Calculated properties

When monoclinic ordered Sn0.5Ge0.5Se0.25Te0.75 in Cm is calculated with DFT (r2SCAN), the shortest bond length from Ge to its first coordination sphere is 2.818 angstrom and the maximum first-shell Ge–neighbour separation r_max is 3.396 angstrom.
When Zr2Ti2CrN5 in Immm (+4.5% uniaxial strain along [100]) is calculated with WC, the DOS near EF (about ±0.2 eV) is 0.412 states/eV per atom, the spin polarisation of the electronic states near the Fermi level is 5.68 % and the maximum local spin moment is 2.399 Bohr magnetons.
When ZrSnS4 in P-4m2 is calculated with LAK (remark: doubtful: the gap is so narrow that the bands may be crossed or inverted), the theoretical lowest direct band-gap energy E_dir is 0.164 eV.
We ran MACE-MPA-0 (machine-learned potential) on tetragonal TiNbO4 in I-4m2 (uniaxially strained by +4.5% along [001], zero transverse strain) and found that its energy difference ΔE with respect to the unstrained lattice is 11.57 meV per atom and its uniaxial stress σ (positive in tension) is 6.255 GPa.
In experiments on ZrSiO4 (I41/amd), the volume is 10.88 Å³/atom (diffraction). We ran DFT (PBE) on orthorhombic ZrSiO4 in Cmmm and found that its volume is 10.5 Å³/atom.
When trigonal ordered CuS0.5Se0.5 in P3m1 is calculated with DFT-LDA, the DOS near EF (about ±0.4 eV) is 0.331 states/eV per atom.
When cubic TaNi in Pm-3m (fixed TaRu cell) is calculated with DFT (r2SCAN), the DOS near EF (about ±0.2 eV) is 0.931 states/eV per atom, the Fermi-surface average of vF is 3.467 10⁵ m/s, the spin polarisation of the electronic states near the Fermi level is -34.02 % and the maximum local spin moment is 0.458 Bohr magnetons.
When hexagonal close-packed Cu is calculated with DFT-LDA, the DOS near EF (about ±0.2 eV) is 0.315 states/eV per atom and the Fermi-surface average of vF is 9.799 10⁵ m/s.
We ran DFT (PBE) on tetragonal NbZrCrN3 in I4mm (remark: not the ground state; doubtful: differences from other cells or methods may come from unequal k-meshes, smearings or other settings) and found that its maximum local spin moment is 2.183 Bohr magnetons.
We ran DFT (PBE) on V2H in I41/amd (-2% biaxial strain in the (001) plane) and found that its DOS near EF (about ±0.4 eV) is 0.695 states/eV per atom.
We ran DFT (r2SCAN) on hexagonal Cr4ZnSiC2 in P-6m2 (under biaxial strain of +0.8% in the (0001) plane) and found that its DOS near EF (about ±0.2 eV) is 0.594 states/eV per atom.
We ran LAK on NaCl-type CsI (under biaxial strain of +1.5% in the (001) plane) and found that its energy difference ΔE with respect to the unstrained lattice is 2.332 meV per atom and its average in-plane normal stress (+ tensile, − compressive) is 0.442 GPa.